{"compound": "Cs2Ag2Br5I", "space_group": "Fmm2, #42", "method": "GGA-PBE", "formation energy per atom [eV per atom]": -1.0}
{"compound": "HfTi5N6", "space_group": "P-1, #2", "system": "+1.2% (100) biaxial strain", "method": "r²SCAN", "unit cell dimension a [Å]": 3.073, "lattice constant b [Å]": 6.142, "unit cell dimension c [Å]": 6.771, "theoretical density [g/cm3]": 6.888, "average nearest-neighbor distance ⟨dNN⟩ [Å]": 2.097, "shortest Hf–X distance (X in the first shell) [Å]": 2.168}
{"compound": "InAlAsSb", "space_group": "Pmm2, #25", "system": "+0.5% (001) biaxial strain", "method": "GGA-PBE", "remark": "without LO-TO splitting", "top zone-centre optical mode [1/cm]": 314}
{"compound": "monoclinic K2SnCl6", "method": "GGA-PBEsol", "volume [Å^3/atom]": 28, "experiment": "K2SnCl6 (P4/mnc): volume 27.61 Å³/atom (diffraction)"}